Computed values

- CdAlAsSe (R3m): hybrid DFT (HSE06) calculated smallest valence-to-conduction band separation at the same k-point 1.94 eV, density ρ 4.78 g/cc, formation energy with respect to competing phases 19 meV atom⁻¹
- BaMg2(AsO4)2 (R-3): hybrid DFT (HSE06) calculated smallest valence-to-conduction band separation at the same k-point 5.76 eV
- AgAlSe₄Zn₂ (I4̄2m, #121): DFT (r2SCAN) calculated smallest valence-to-conduction band separation at the same k-point 1.66 eV
- O₃Te (R3̄c, #167): DFT (r2SCAN) calculated smallest valence-to-conduction band separation at the same k-point 1.98 eV
- Y3Sc5O12 (Ia-3d): hybrid DFT (HSE06) calculated smallest valence-to-conduction band separation at the same k-point 5.69 eV
- NaC₅H₂O₅N₃·2H₂O (P1̄, #2): hybrid DFT (HSE06) calculated smallest valence-to-conduction band separation at the same k-point 3.46 eV, density ρ 1.47 g/cc, formation energy with respect to competing phases 447 meV atom⁻¹
- Li₂Pb₂S₃ (P3̄m1, #164): hybrid DFT (HSE06) calculated smallest valence-to-conduction band separation at the same k-point 1.91 eV
- Ba4Nb2WO12 (R3m): hybrid DFT (HSE06) calculated smallest valence-to-conduction band separation at the same k-point 4.18 eV, calculated E_g^SOC 4.14 eV
- Cu₂GaInTe₄ (I4̄, #82): hybrid DFT (HSE06) calculated smallest valence-to-conduction band separation at the same k-point 1.21 eV, calculated E_g^SOC 0.95 eV, density ρ 5.86 g/cc, formation energy with respect to competing phases 4 meV atom⁻¹; vs experimental value: Cu2GaInTe4 (alloy, I-42d): band gap 1.27 eV (film, optical absorption)
- LiNa₃O₅Te (P1̄, #2): hybrid DFT (HSE06) calculated smallest valence-to-conduction band separation at the same k-point 4.45 eV
- Sb2O(SO4)2 (P41212): hybrid DFT (HSE06) calculated smallest valence-to-conduction band separation at the same k-point 5.86 eV
- AsBi₁₁In₂₀Se₄₈ (F222, #22): HSEsol calculated smallest valence-to-conduction band separation at the same k-point 1.19 eV, density ρ 6.33 g/cc, formation energy with respect to competing phases 103 meV atom⁻¹
- monoclinic AsGe: optB86b-vdW calculated smallest valence-to-conduction band separation at the same k-point 0.26 eV; vs experimental value: band gap 0.8 eV (monoclinic layered, single crystal, 77 K, scanning tunnelling spectroscopy)
- In₅Sb₃SnTe (P1, #1): hybrid DFT (HSE06) calculated smallest valence-to-conduction band separation at the same k-point 0.30 eV
- Al₂Mg₂S₃Te₂ (P3̄m1, #164): hybrid DFT (HSE06) calculated smallest valence-to-conduction band separation at the same k-point 3.66 eV, calculated E_g^SOC 2.68 eV
- Si₂Sr (Pnma, #62): hybrid DFT (HSE06) calculated smallest valence-to-conduction band separation at the same k-point 1.20 eV; vs experimental value: Si2Sr (P4132): smallest direct gap 0.04 eV (polycrystal, interband onset in infrared optical conductivity)
- Ho₉NaO₂₆Si₆ (P3, #143): hybrid DFT (HSE06) (remark: 4f levels left out) calculated smallest valence-to-conduction band separation at the same k-point 6.21 eV, calculated E_g^SOC 6.20 eV
- half-Heusler RuSbTa: hybrid DFT (HSE06) calculated smallest valence-to-conduction band separation at the same k-point 2.61 eV
- Cu₂MgS₄Si (I4̄2m, #121): hybrid DFT (HSE06) calculated smallest valence-to-conduction band separation at the same k-point 2.96 eV, density ρ 3.38 g/cc, formation energy with respect to competing phases -23 meV atom⁻¹; vs experimental value: Cu2MgS4Si (orthorhombic, Pmn21): band gap 3.2 eV, density 3.392 g/cm³ (from X-ray cell)
- LaNbO3(TeO3) (P-1): hybrid DFT (HSE06) calculated smallest valence-to-conduction band separation at the same k-point 4.88 eV
- O₃RaTi (R3m, #160): hybrid DFT (HSE06) calculated smallest valence-to-conduction band separation at the same k-point 4.55 eV
- BaO₃Zn₂ (Cmc2₁, #36): hybrid DFT (HSE06) calculated smallest valence-to-conduction band separation at the same k-point 3.55 eV
- BiCu₃S₃ (P2₁2₁2₁, #19): r2SCAN+rVV10 calculated smallest valence-to-conduction band separation at the same k-point 1.11 eV; vs experimental value: BiCu3S3 (P212121): smallest direct gap 1.18 eV (film, 80 K, optical absorption onset)
- Mg3In2Se6 (R3): hybrid DFT (HSE06) calculated smallest valence-to-conduction band separation at the same k-point 2.00 eV, calculated E_g^SOC 1.95 eV
- LaB3O6 (C2/c): hybrid DFT (HSE06) calculated smallest valence-to-conduction band separation at the same k-point 7.41 eV, calculated E_g^SOC 7.42 eV
- LaAgZnAs2 (P3m1): hybrid DFT (HSE06) calculated smallest valence-to-conduction band separation at the same k-point 0.82 eV, calculated E_g^SOC 0.68 eV
- CaO₆SnTe (P312, #149): hybrid DFT (HSE06) calculated smallest valence-to-conduction band separation at the same k-point 4.90 eV
- AuBiO₂ (Cmcm, #63): hybrid DFT (HSE06) calculated smallest valence-to-conduction band separation at the same k-point 2.10 eV, calculated E_g^SOC 1.27 eV, density ρ 8.96 g/cc, formation energy with respect to competing phases 69 meV atom⁻¹
- Ba₂O₃Pt (Immm, #71): hybrid DFT (HSE06) calculated smallest valence-to-conduction band separation at the same k-point 1.93 eV, calculated E_g^SOC 1.71 eV
- AgLaO₂ (R3̄m, #166): r2SCANh calculated smallest valence-to-conduction band separation at the same k-point 4.15 eV, calculated E_g^SOC 3.99 eV, density ρ 5.97 g/cc, formation energy with respect to competing phases -1 meV atom⁻¹
- MnMo₂S₄ (C2/m, #12): hybrid DFT (HSE06) calculated smallest valence-to-conduction band separation at the same k-point 1.03 eV, calculated E_g^SOC 1.02 eV
- monoclinic AlNbO₄ (C2/m, #12): hybrid DFT (HSE06) calculated smallest valence-to-conduction band separation at the same k-point 5.47 eV, calculated E_g^SOC 5.22 eV, density ρ 4.36 g/cc, formation energy with respect to competing phases -31 meV atom⁻¹